Computed values

compound & space group & system & experiment & functional & remark & result \\
\hline
RbCs2P & Fm-3m & - & - & PBEsol & - & K0 14 GPa \\
anti-ThCr2Si2-type BiLa2O2 & - & strained +2.25% in shear between [001] and [100] & - & r2SCAN & - & theoretical electronic band gap 0.00 eV \\
trigonal Ga2BP3 & P3m1 & ε = +2.4% along [0001], all other strain components zero & - & GW (G0W0@HSE06) & doubtful: the k-points may have missed a band edge, or a crossing of bands & theoretical electronic band gap 1.81 eV \\
tetragonal AlZnCu4TiSc & P4/mmm & - & - & PBEsol & - & K0 130 GPa \\
trigonal MoRbSO6 & P312 & - & - & PBEsol+DMFT & - & largest persistent d-electron local moment in the paramagnet 0.850 μB; largest equal-time local magnetic moment of any d shell 1.651 μB \\
cubic SnZr3 & Pm-3m & - & SnZr3 (Pm-3n): volume 22.31 Å³/atom (diffraction) & PBEsol & - & mean atomic volume 21.5 Å³ per atom \\
ScNiPdIn & F-43m & - & - & PBEsol & without LO-TO splitting & highest Γ-point phonon frequency 227 1/cm \\
Mo2Ru & I4/mmm & - & - & HSE06 & without LO-TO splitting & highest Γ-point phonon frequency 298 1/cm \\